orthorhombic SnS in #62 by HSEsol -> Debye temperature 247 K; vs observed: Debye temperature 198 K (from elastic constants, ultrasonic pulse echo)
α-Sc by r2SCAN, Reuss's bound at 300 K -> bulk modulus 55 GPa; vs observed: bulk modulus 56.6 GPa (CRC Handbook value)
rhombohedral B4C in R-3m by r2SCAN meta-GGA -> isotropic shear modulus 189 GPa, polycrystalline elastic modulus E 446 GPa, isotropic transverse contraction ratio 0.182, C<sub>11</sub> 523 GPa, C<sub>12</sub> 112 GPa, C<sub>13</sub> 71.9 GPa; vs observed: shear modulus 187 GPa (ceramic), Young's modulus 450 GPa (rhombohedral, 293 K), Poisson's ratio 0.18
CsSnI<sub>3</sub> in #62 by optB88-vdW (remark: it relaxed far from the starting structure) -> formation energy -1.00 eV per atom